First-principles data

crystal	symmetry	case	functional	remark	result	measured
PtMn₂	No. 71	at the lattice parameters of PtNi₂	GGA-PBEsol	-	total magnetic moment per atom 0.53 μB/atom	-
Sr₂ZrGeS₆	No. 164	P = 4.5 GPa	PET-OMat-S (machine-learned potential)	-	volume 21.7 Å^3/atom	-
2H-WTe₂	-	-	optB88-vdW	-	elastic stiffness coefficient c33 40.10 GPa; elastic stiffness coefficient c44 13.43 GPa; VRH Poisson's ratio 0.219	-
ordered W₀.₅Mo₀.₅S₂	-	2D form, -1% in-plane biaxial strain	r²SCAN	-	EA 4.05 eV	-
Li₂MnO₂	No. 164	+1% uniaxial deformation along [0001]	GGA-PBEsol	-	a-axis length 3.161 Å; unit-cell parameter c 5.286 Å; theoretical density 3.660 g cm⁻³; mean nearest-neighbour (NN) spacing 1.995 Å; minimum first-shell distance around Li 1.935 Å; distance from Li to its farthest first-shell neighbor 2.056 Å	unstrained Li2MnO2 (P-3m1): a = 3.195, c = 5.303 Å (diffraction)
HfPtTe₄	No. 10	-	SCAN	-	DOS near EF (about ±0.2 eV) 0.300 states/eV per atom	-
NiPt	No. 166	-	GGA-PBE	-	bare c-axis plasma frequency ωp,c 5.560 eV; orientationally averaged ρλ figure of merit 5.732 10⁻¹⁶ Ω m²; in-plane ρλ product 5.196 10⁻¹⁶ Ω m²; ρ0λ along c 7.224 10⁻¹⁶ Ω m²	-
CuZn2InSe4	I-42m	-	GGA-PBE	-	formation energy from the elements -0.57 eV/atom	-
SrHfMn2Ga10	Pmmm	-1.2% biaxial strain in the (001) plane	MACE-MPA-0 (machine-learned potential)	-	strain energy 2.612 meV atom⁻¹; average in-plane normal stress (+ tensile, − compressive) -1.975 GPa	-
Sc₅Cr₂B₂C₅	No. 65	-	GGA-PBE	-	volume 12.2 Å^3/atom	-
ordered HgS₀.₂₅Se₀.₂₅Te₀.₅	No. 156	-	Stillinger-Weber (force field)	-	G_VRH 16.25 GPa; VRH-averaged elastic modulus E 43.88 GPa; elastic stiffness coefficient c11 70.07 GPa; elastic stiffness coefficient c12 38.86 GPa; elastic stiffness coefficient c13 35.87 GPa; elastic stiffness coefficient c33 77.36 GPa	-
GaB₅N₅As	No. 156	-	r2SCAN+rVV10	-	DOS near EF (about ±0.4 eV) 0.276 states/eV per atom	-
GeBiSbTe₄	-	2D form	HSE	-	theoretical Eg^dir 1.300 eV	-
InGa₂PSb₂	No. 119	-	r²SCAN	-	θD^el 271.8 K	-
InAl₄PN₆	No. 156	-	PET-OMat-S (machine-learned potential)	-	lowest zone-center optical phonon frequency (negative if imaginary) -239.9 cm⁻¹	-
ordered AlSb₀.₅As₀.₅	No. 31	-	LDA	-	theoretical Eg 0.73 eV	-
LaCeCu2Sn2	P-6m2	-	PET-OMat-S (machine-learned potential)	-	formation energy from the elements -0.54 eV/atom	-
LiZnF₃	No. 63	-	PBE0@PBE	-	theoretical Eg 7.62 eV	-
La₅Sn₃	No. 193	-	RPBE	doubtful: it includes the strain energy of another functional's geometry	formation energy from the elements -0.69 eV/atom	-
Hf₃GeO₈	No. 115	-	PBE+rVV10L	-	theoretical Eg 1.16 eV	-
ordered Hf₀.₅Zr₀.₅	No. 187	(0001) biaxial strain, ε∥ = +3%, ε⊥ = 0	PET-OMat-S (machine-learned potential)	-	lowest zone-center optical phonon frequency (negative if imaginary) 79.22 cm⁻¹	-
HfCr₂N₃	No. 139	-	GGA-PBEsol	-	volume 9.8 Å^3/atom	-
GeSi₅	No. 156	-	TASK	-	theoretical Eg 1.03 eV	-
Sr2RuNbO6	I4/m	+2.25% biaxial strain in the (001) plane	GGA-PBE	-	a-axis length 5.773 Å; unit-cell parameter c 7.932 Å; theoretical density 5.844 g cm⁻³; mean nearest-neighbour (NN) spacing 2.146 Å; minimum first-shell distance around Ru 1.999 Å; distance from Ru to its farthest first-shell neighbor 2.071 Å	-